Formula & Symmetry & Case & Theory & Remark & V/N [Å³ per atom] & experiment \\
\hline
AgNCO & P21/m & - & r2SCAN+D3(BJ) & - & 14.2 & volume = 14.89 Å³/atom (diffraction) \\
NbOIBr & P1 & - & rVV10 & - & 25.8 & - \\
L10 NiPd & - & - & PET-OMat-S (machine-learned potential) & - & 13.2 & - \\
CuCo2Ni2 & C2/m & - & r2SCAN & - & 10.7 & - \\
HfGeSe4 & I41/a & uniaxial [100] strain of -1.2% & r2SCAN & - & 22.7 & - \\
Sc2PO & R-3m & - & SCAN & - & 14.6 & - \\
Pb2SnF8 & C2/m & - & SevenNet-0 (machine-learned potential) & - & 17.5 & - \\
orthorhombic ruthenium diboride & - & biaxial ε∥ = -0.5%, (010) plane & optB86b-vdW & - & 8.9 & unstrained RuB2 (Pmmn): volume = 8.97 Å³/atom (diffraction) \\
Cu2CdSiSSe3 & Cm & - & r2SCAN & - & 21.5 & - \\
Ag3CuAl2 & P3m1 & - & PET-OMAD-S (machine-learned potential) & - & 15.6 & - \\
MgV2Se4 & C2/m & - & r2SCAN & doubtful: a missing or small moment may come from starting with too little spin, or none & 19.2 & - \\
Ba3GaO4F & I4/mcm & - & HSE06 & - & 17.0 & - \\